Zn₂Cd₄Se₃Te₃ [P3m1] | r²SCAN | lattice constant a 4.374 Å | lattice constant c 21.58 Å
Ni₅Pt₂Fe₂Mn [C2/m] | PBEsol | lattice constant a 7.995 Å | lattice constant b 3.655 Å | lattice constant c 8.131 Å
FeLaO₃ [Pnma] | PBEsol | lattice constant a 5.377 Å | lattice constant b 7.610 Å | lattice constant c 5.439 Å [measured: a = 5.562, b = 7.852, c = 5.554 Å (powder XRD, on the paper's own axes)]
Hf₂NaN₃ [P3̄m1] | r²SCAN | lattice constant a 3.238 Å | lattice constant c 8.315 Å
Ag2Cu2TiS4 [I-42m], Sb substituting for S, 1 in 16 | r²SCAN | lattice constant a 5.547 Å | lattice constant c 11.81 Å | mean distance from the doped site to its 5 nearest neighbours 2.647 Å | change in volume per atom 1.732 %
L12 Ni3Fe [Pm-3m], Cr substituting for Ni, 1 in 24 | PBEsol (remark: doubtful) | lattice constant a 3.492 Å | mean distance from the doped site to its 12 nearest neighbours 2.474 Å | change in volume per atom 0.267 %
Al₃Cu₂CoZrSc₂ [Amm2] | r²SCAN | lattice constant a 3.998 Å | lattice constant b 11.35 Å | lattice constant c 6.456 Å
Au₂Nb₃ [I4/mmm], Ti_Nb (next to 2 Au and 12 Nb), 1 in every 15 substituted | r²SCAN | lattice constant a 3.397 Å | lattice constant c 15.29 Å | mean distance from the doped site to its 14 nearest neighbours 3.030 Å | change in volume per atom -0.277 %
B2 AgLa, Pd_Ag, 1 in every 16 substituted | r²SCAN | lattice constant a 3.806 Å | mean distance from the doped site to its 8 nearest neighbours 3.194 Å | change in volume per atom -0.704 %
MoP [P3m1], Pb substituting for Mo, 1 in 18 | r²SCAN | lattice constant a 3.278 Å | lattice constant c 3.205 Å | mean distance from the doped site to its 6 nearest neighbours 2.660 Å | change in volume per atom 3.457 %
Al₂Pt₃Zr [P6₃/mmc] | r²SCAN | lattice constant a 4.277 Å | lattice constant c 12.24 Å
Sc2AuAg3 [P4mm], Pb substituting for Ag (next to 5 Ag and 5 Sc), 1 in 12 | r²SCAN | lattice constant a 3.565 Å | lattice constant c 8.922 Å | mean distance from the doped site to its 10 nearest neighbours 3.032 Å | change in volume per atom 2.233 %
stannite HgCu₂GeS₄, Re_Ge, 1 in every 4 substituted | r²SCAN | lattice constant a 5.538 Å | lattice constant c 10.39 Å | mean distance from the doped site to its 4 nearest neighbours 2.237 Å | change in volume per atom 0.169 %
FeCu₃S₄ [I4̄2m] | PBEsol | lattice constant a 5.142 Å | lattice constant c 10.14 Å [measured: a = 5.26, c = 10.46 Å (powder X-ray diffraction)]
BaIrO5 [P-1] | r²SCAN | lattice constant a 4.834 Å | lattice constant b 5.978 Å | lattice constant c 6.884 Å | density 7.036 g/cm³ | mean distance to the nearest neighbour 1.968 Å | shortest distance between two atoms 1.798 Å
P, As_P in a sheet, 1 in every 48 substituted | r²SCAN | lattice constant a 3.296 Å | lattice constant b 4.640 Å | height between the outermost atoms 2.285 Å | mean distance from the doped site to its 3 nearest neighbours 2.349 Å | change in area per atom 0.319 %
Al₂CaO₄ [P2₁/m], Ti_Al (site 2 of 2), 1 in every 16 substituted | HSE06 | lattice constant a 5.573 Å | lattice constant b 3.792 Å | lattice constant c 7.049 Å | mean distance from the doped site to its 6 nearest neighbours 1.994 Å | change in volume per atom 1.277 %
B2 CuPd, Ga_Cu, dopant: Ga, 3.7% | r²SCAN | lattice constant a 2.981 Å | mean distance from the doped site to its 8 nearest neighbours 2.559 Å | change in volume per atom 0.136 %
ZrSc₃ [C2/m] | r²SCAN | lattice constant a 6.531 Å | lattice constant b 6.530 Å | lattice constant c 9.632 Å
AlGa₆As₄Sb₃ [Cm] | PBEsol | lattice constant a 7.182 Å | lattice constant b 4.147 Å | lattice constant c 23.79 Å
BiScSb₂Te₆ [Cm] | r2SCAN+D3(BJ) | lattice constant a 7.382 Å | lattice constant b 4.262 Å | lattice constant c 20.88 Å
Zn₃Hg₂S₅ [Imm2] | HSE06 | lattice constant a 3.952 Å | lattice constant b 19.96 Å | lattice constant c 5.617 Å | density 5.679 g/cm³ | mean distance to the nearest neighbour 2.388 Å | shortest distance between two atoms 2.339 Å
B₃Si [Imma], S_B (site 2 of 4), 1 in every 48 substituted | r²SCAN | lattice constant a 8.371 Å | lattice constant b 12.66 Å | lattice constant c 6.218 Å | mean distance from the doped site to its 6 nearest neighbours 2.345 Å | change in volume per atom 1.114 %
VTiNb₂O₈ [Imm2], N_O (site 1 of 4), 1 in every 24 substituted | r²SCAN | lattice constant a 6.658 Å | lattice constant b 6.649 Å | lattice constant c 6.055 Å | mean distance from the doped site to its 3 nearest neighbours 1.953 Å | change in volume per atom 0.178 %